DFT results

compound & symmetry & case & lab value & functional & remark & top optical phonon [cm-1] \\
\hline
Mg3MoP4 & Pmn21 & +1% strain along [100], no Poisson relaxation & - & HSE06 & without LO-TO splitting & 433 \\
Ti3S3Se2Te & R3 & P = 2 GPa & - & rVV10 & without LO-TO splitting & 348 \\
In3GaP2Sb2 & C2 & +3% equibiaxial strain in (100) & - & r2SCAN & without LO-TO splitting & 317 \\
Cd2HgMg2S5 & R3m & - & - & PBEsol & without LO-TO splitting & 380 \\
Ga4Te3Se & P3m1 & - & - & PET-OMat-S+D3(BJ) (machine-learned potential) & without LO-TO splitting & 281 \\
SrRh2Zn & R-3m & - & - & r2SCAN & without LO-TO splitting & 237 \\
Hf2TiSiC4 & P3m1 & - & - & PET-MAD-S 1.6 (machine-learned potential) & without LO-TO splitting & 764 \\
Mo3In & P4/mmm & - & - & HSE12s & without LO-TO splitting & 295 \\
3R-NbS2 & R3m & - & highest zone-centre phonon = 450 cm⁻¹ (3-layer polytype, Raman spectroscopy) & optB88-vdW & without LO-TO splitting & 377 \\
Bi2O2Se & I4/mmm & - & - & r2SCAN & without LO-TO splitting & 434 \\
Sc6NiRu2Ir3 & C2/m & +3% uniaxial strain along [010], other dimensions held & - & PBEsol & without LO-TO splitting & 277 \\
MgBePH & P3m1 & - & - & r2SCAN & without LO-TO splitting & 1531 \\
LaGaSe2 & P21 & at 2 GPa & - & HSE06 & without LO-TO splitting & 236 \\
Na2ZnHfSeS3 & Cm & - & - & PET-OMAD-S (machine-learned potential) & without LO-TO splitting & 362 \\
ZrPdNiGe & F-43m & - & - & SevenNet-0 (machine-learned potential) & without LO-TO splitting & 164 \\
CaTe & P63/mmc & at 1.5 GPa, starting from the wurtzite structure & - & r2SCAN & without LO-TO splitting & 189 \\